formula & symmetry & system & theory & remark & result & measured \\
\hline
SnSiO3 & R-3, rhombohedral & on the lattice of ZnSiO3 & hybrid DFT (HSE06) & doubtful: a control may not isolate what it is meant to, or may not be quite as described & calculated direct band gap 1.637 eV & - \\
MgPtZn & Amm2 & - & DFT (PBEsol) & - & mean atomic volume 15.0 Å³/atom & - \\
RhPdNi2Ge2 & P4mm, tetragonal & - & hybrid DFT (HSE06) & - & formation energy per atom -0.57 eV/atom & - \\
2H-copper aluminum oxide & - & -3.6% biaxial strain in the (11-20) plane & DFT (r2SCAN) & - & strain energy per atom 43.81 meV per atom; mean biaxial stress (tension positive) -20.78 GPa & - \\
NbRu5Si4 & P4/mmm, tetragonal & - & WC & - & formation energy per atom -0.61 eV/atom & - \\
Ni3Sn & P63/mmc & -0.8% biaxial strain in the (10-10) plane & r2SCAN+rVV10 & - & DOS near EF (about ±0.2 eV) 0.549 states/eV per atom; strain energy per atom 1.771 meV per atom; mean biaxial stress (tension positive) -2.859 GPa & - \\
CdHgZn2Te4 & P-42m, tetragonal & - & PET-OMAD-S (machine-learned potential) & - & compression modulus 43 GPa & - \\
AgPbIrH6 & P3m1, trigonal & - & hybrid DFT (HSE06) & - & calculated energy band gap 2.47 eV & - \\
luzonite (Cu3AsS4) & - & +2% uniaxial strain along [100] & HSE03 & doubtful & calculated direct band gap 0.986 eV & unstrained Cu3AsS4 (I-42m): band gap 1.2 eV \\
InGaAl3Sb5 & Imm2, orthorhombic & - & DFT (r2SCAN) & - & speed of sound (longitudinal, polycrystalline) 4.426 km/s; polycrystalline transverse sound velocity 2.524 km/s; elastic Debye temperature θD 267.4 K & - \\
Cd2MgHg2ZnS6 & Cm, monoclinic & -3% biaxial strain in the (001) plane & hybrid DFT (HSE06) & - & calculated energy band gap 1.82 eV & - \\
In4AlSb5 & I-4m2, tetragonal & +2.25% shear strain between [110] and [001] & vdW-DF2 & without LO-TO splitting & maximum zone-center phonon frequency (no LO-TO splitting) 269 cm⁻¹ & - \\
IrIn6 & P4/mmm, tetragonal & -1% biaxial strain in the (001) plane & DFT (r2SCAN) & - & lattice constant a 4.543 Å; cell length c 8.113 Å; density ρ 8.738 g/cm³; average distance from each atom to its closest neighbor 2.887 Å; shortest center-to-vertex distance in the In coordination polyhedron 2.756 Å; maximum first-shell bond length around indium 3.374 Å & - \\
VCrNi10 & C2/m, monoclinic & - & LDA+SOC & - & total magnetic moment per atom 0.08 μ_B/atom & - \\
MgPb5SSe5 & P2/m, monoclinic & +4.5% biaxial strain in the (001) plane, other dimensions held & PET-OMat-S (machine-learned potential) & - & strain energy per atom 31.99 meV per atom; mean biaxial stress (tension positive) 3.476 GPa & - \\
AuSbSn & P4/nmm & - & DFT (r2SCAN) & - & formation energy per atom 0.14 eV/atom & - \\
V2Mn3Al & P4/mmm & - & DFT (r2SCAN) & doubtful & DOS near EF (about ±0.2 eV) 0.444 states/eV per atom; spin polarisation in the vicinity of the Fermi level 24.83 %; maximum local spin moment 3.200 μB & - \\
ilmenite-type lithium niobate & R-3, rhombohedral & - & optB88-vdW & - & mean atomic volume 11.4 Å³/atom & volume 11.26 Å³/atom (diffraction) \\
AlB3N4 & P-43m, cubic & -1% uniaxial strain along [110] & DFT (r2SCAN) & - & density ρ 3.452 g/cm³; average distance from each atom to its closest neighbor 1.630 Å; shortest center-to-vertex distance in the Al coordination polyhedron 1.769 Å; maximum first-shell bond length around aluminum 1.773 Å; average transverse strain 0.176 % & - \\
PtCo2Pd & P4mm, tetragonal & on the lattice of FeCo2Pd & AM05+SOC & - & DOS near EF (about ±0.2 eV) 0.981 states/eV per atom; maximum local spin moment 1.735 μB; highest atom-resolved orbital moment mL in absolute value 0.062 μB & - \\
LiScPtSn & F-43m, cubic & - & AM05 & - & mean atomic volume 16.7 Å³/atom & - \\
ScGaN2 & Cm, monoclinic & -1% uniaxial strain along [010] & DFT (r2SCAN) & - & mean atomic volume 12.5 Å³/atom & - \\
SrCa2Zn3 & P4/mmm & - & DFT (PBEsol) & - & DOS near EF (about ±0.2 eV) 0.684 states/eV per atom; Voigt–Reuss–Hill shear modulus 22.35 GPa; E_Hill 54.91 GPa; c11 55.56 GPa; c12 22.47 GPa; c13 23.34 GPa & - \\
CoPt4Ni & P4/mmm & +0.75% uniaxial strain along [100] & DFT (r2SCAN) & - & lowest zone-center optical phonon frequency (negative if imaginary) 60.80 cm⁻¹ & - \\